Simulation summary

crystal  space group  system  theory  remark  result  measured
Mo2N3  Cm, no. 8  -  MACE-MPA-0 (machine-learned potential)  -  Voigt–Reuss–Hill shear modulus 91.44 GPa; aggregate Young's modulus Y (VRH) 235.4 GPa; VRH Poisson's ratio 0.287; polycrystalline longitudinal elastic wave velocity vl 6.629 km/s; transverse elastic wave velocity in the polycrystal 3.623 km/s; Debye temperature from elastic wave velocities 538.4 K  -
In2S3  R-3c  -  HISS  -  theoretical widest band gap in the vicinity of the Fermi level 2.176 eV; theoretical HOMO-LUMO gap 2.176 eV  In2S3 (I41/amd): band gap 2.12 eV (powder, optical characterisation)
LaRuGe3  I4mm, no. 107  (100) slab, film 4.4 angstroms in thickness  HSE03+SOC  -  theoretical bandgap 0.00 eV  -
Ca2Rh3NiGa4  P-4m2, no. 115  neutral gallium on the rhodium site (GaRh) (4-fold site), 30-atom simulation cell  hybrid DFT (HSE06)  -  DOS within ~0.4 eV of EF 0.366 states/eV per atom  -
Sn2GeSi11  P1, no. 1  arsenic incorporated on the tin sublattice (AsSn) (next to 2 Si and 2 Sn), 1/4 substitution  GAM  doubtful: it includes the strain energy of another functional's geometry  substitution energy -0.26 eV  -
Rb2NaHgF6  I4/m, no. 87  cesium incorporated on the rubidium sublattice (CsRb), 1/6 substitution  DFT (PBEsol)  -  DOS within ~0.4 eV of EF 0.506 states/eV per atom  -
HfSeHBr  R3m, no. 160  nanosheet, 2L  rVV10  doubtful  ionization energy 6.24 eV  -
TiPdGe  P31m, no. 157  silicon incorporated on the palladium sublattice (SiPd), 1/9 substitution  DFT (r2SCAN)  -  substitution energy 1.71 eV  -
In7P5Sb2  P1, no. 1  neutral interstitial hydrogen atom (H_i), 28 atoms per supercell, pure elements as reference  DFT (PBEsol)  doubtful  formation energy 1.26 eV  -
Mg14AgIn  P4/mmm, no. 123  -  hybrid DFT (HSE06)  -  DOS within ~0.4 eV of EF 0.371 states/eV per atom  -
Cs4HClBr2  P2/m, no. 10  sulfur incorporated on the chlorine sublattice (SCl), 1/4 substitution  SevenNet-l3i5+D3(BJ) (machine-learned potential)  -  substitution energy 2.45 eV  -
A-site-ordered perovskite YMn3Al4O12  -  -  DFT (PBEsol)  not the ground state  hole effective mass (harmonic mean over directions) 2.414 m0; Voigt–Reuss–Hill shear modulus 136.9 GPa; aggregate Young's modulus Y (VRH) 341.1 GPa; elastic modulus C11 397.7 GPa; elastic modulus C12 137.4 GPa; elastic modulus C44 141.5 GPa  -